We ran HSE06@PBE on Ga6TeSe5 (Cm) and found that its calculated largest spacing between adjacent energy levels near the Fermi level is 1.317 eV and its calculated ε(lowest unoccupied) − ε(highest occupied) is 1.317 eV.
We ran r2SCAN+rVV10 on a neutral O monovacancy (site 4 of 4) in MnFeV$_{2}$O$_{7}$ (#5) (33-atom cell, from the pure elements) (remark: doubtful: it includes the strain energy of another functional's geometry) and found that its energy of formation is 4.54 eV.
We ran LDA on Hf$_{3}$CoPd$_{2}$Ge$_{3}$ (#38) and found that its DOS near E$_{F}$ (about ±0.2 eV) is 0.591 states/eV per atom.
When a (110) slab of vacancy-ordered double perovskite cesium hexabromoplatinate (15.6 Å film) is calculated with PBE, the calculated bandgap is 1.40 eV. In experiments on bulk Cs2PtBr6 (Fm-3m), the optical gap is 1.88 eV (powder).
When the (001) surface of Pt2Al9 (P21/c) (8.8 Å film) is calculated with PBEsol, the work function Φ is 4.42 eV.
When HfSi$_{3}$O$_{8}$ (#10) is calculated with PBEsol, the calculated largest spacing between adjacent energy levels near the Fermi level is 1.661 eV and the calculated ε(lowest unoccupied) − ε(highest occupied) is 1.661 eV.
When Hf2SnS2Se4 (Cm) is calculated with SevenNet-l3i5+D3(BJ) (machine-learned potential), the formation energy per atom is -1.09 eV/atom.
We ran BLYP on the (110) surface of rock-salt ScS (Fm-3m) (3.6 Å film) and found that its DOS near E$_{F}$ (about ±0.2 eV) is 1.064 states/eV per atom.
We ran LDA on an In-on-Sn substitution in rutile tin dioxide (under +3% of biaxial strain in the (001) plane, 1 in 8) and found that its a-axis length is 4.872 Å, its average distance from the dopant site to its 6 nearest neighbors is 2.139 Å and its relative change in mean atomic volume is 0.664 %.
When a (11$\bar{2}$0) slab of Ti$_{2}$CN (#166) (6.0 Å film) is calculated with WC (remark: doubtful: it includes the strain energy of another functional's geometry), the surface energy σ is 3.60 J m-2.
We ran LDA on a sheet of SnPtS4 (P2/m) (1 layer) and found that its calculated bandgap is 1.14 eV.
We ran PBE on a (11$\bar{2}$0)-oriented slab of AlN (aluminum nitride) (about 8 Å thick, with Ga for the outermost Al) and found that its avg. NN distance r$_{NN}$ is 1.872 Å, its vertical height h between the lowest and highest atoms is 6.352 Å and its substituent–host nearest-neighbor distance in the film is 1.849 Å.
When a (110) slab of chalcopyrite magnesium silicon arsenide (#122) (6.3 Å film) is calculated with r2SCAN (remark: doubtful: it includes the strain energy of another functional's geometry), the surface energy σ is 0.76 J m-2.
We ran PET-OMAD-S (machine-learned potential) on Ba$_{2}$ZnBiSb (#46) and found that its bulk modulus K is 30 GPa.
When an O-on-N substitution (next to 1 Al, 2 Ga and 1 Sc) in ScGaAl$_{2}$N$_{4}$ (#6) (under +1.6% of biaxial strain in the (001) plane ({10-10} on the underlying hexagonal axes), 12.5% O) is calculated with LDA (remark: doubtful), the total spin magnetic moment of the cell is 0.000 μB and the highest spin magnetic moment among all atomic sites is 0.000 μB.
When an Au-on-Mg substitution in MgCd$_{3}$S$_{4}$ (#160) (1 in 4) is calculated with MACE-MPA-0 (machine-learned potential), the energy of substitution is 3.36 eV.
When TaMoSe4 (P-6m2) (under -0.75% of biaxial strain in the (0001) plane) is calculated with optB88-vdW, the DOS near E$_{F}$ (about ±0.4 eV) is 0.371 states/eV per atom.
When TaPbSeS (P31m) is calculated with PET-OMat-S (machine-learned potential), the bulk modulus K is 59 GPa.
When neutral Ti on the Hf site (site 1 of 2) in Hf$_{3}$ZrTi$_{2}$N$_{6}$ (#2) (24-atom cell, from the pure elements) is calculated with r2SCAN+SOC (remark: doubtful: it includes the strain energy of another functional's geometry), the energy of formation is 0.02 eV.
We ran PBEsol on AlGa2N3 (P3m1) and found that its a-axis length is 3.153 Å, its unit-cell parameter c is 7.721 Å, its ρ$_{calc}$ is 5.208 g cm⁻³, its avg. NN distance r$_{NN}$ is 1.918 Å and its average bond length from Ga to its 4 closest atoms is 1.942 Å.
We ran AM05 on an ultrathin sheet of GeSb$_{2}$STe$_{3}$ (#160) (1 layer) and found that its calculated bandgap is 0.26 eV.
We ran HSE03 on a (10$\bar{1}$0) slab of TlBiTe$_{2}$ (thallium bismuth telluride) (#166) (6.6 Å film) (remark: doubtful: the step to a band edge, which was taken from another method's bands, may not hold here) and found that its ionization potential (IP) is 4.60 eV.
When a (100) film of AgCuIn4 (about 10 Å thick, with Al for the outermost In) is calculated with WC, the work function Φ is 4.19 eV.
When the (100) surface of Al5P2As3 (I-4m2) (5.9 Å film) is calculated with WC, the ionization potential (IP) is 5.27 eV.